Compound; Space group; System; expt.; Method; Remark; Result
BrHILa; R3m; 1.5 GPa; -; HSE06+BSE; doubtful; "binding energy of the lowest direct exciton 0.405 eV; energy of the lowest bright exciton 3.993 eV; refractive index at 589 nm with excitons 2.397"
MgMoO4; Cmcm; -; MgMoO4 (C2/m): refractive index 1.84 (powder, at 589 nm, greatest principal value, grain immersion in white light); HSE06+BSE; -; "binding energy of the lowest direct exciton 2.147 eV; energy of the lowest bright exciton 3.773 eV; refractive index at 589 nm with excitons 1.937"
H2SSi; Cm; -; -; HSE06+BSE; -; "binding energy of the lowest direct exciton 0.599 eV; energy of the lowest bright exciton 2.616 eV; refractive index at 589 nm with excitons 2.935"
Sn2ZrF8; C2/m; -1.2% biaxial strain in the (001) plane; -; HSE06+BSE; -; "binding energy of the lowest direct exciton 0.937 eV; energy of the lowest bright exciton 4.195 eV; refractive index at 589 nm with excitons 1.898"
AsBr6MgRb; P312; -; -; G0W0+BSE; -; "binding energy of the lowest direct exciton 0.959 eV; energy of the lowest bright exciton 3.998 eV; refractive index at 589 nm with excitons 2.053"
CaO2; Cmcm; (001) plane strained biaxially by +3%, remaining dimensions unchanged; -; HSE06+BSE; -; binding energy of the lowest direct exciton 2.675 eV
PbCdBr2I2; C2/m; +1.12% shear strain between [010] and [001]; -; G0W0+BSE; -; "binding energy of the lowest direct exciton 0.696 eV; refractive index at 589 nm with excitons 2.275"
Li2Na2O4Zr; C2/m; -; -; HSE06+BSE; -; "binding energy of the lowest direct exciton 0.971 eV; energy of the lowest bright exciton 4.201 eV; refractive index at 589 nm with excitons 1.915"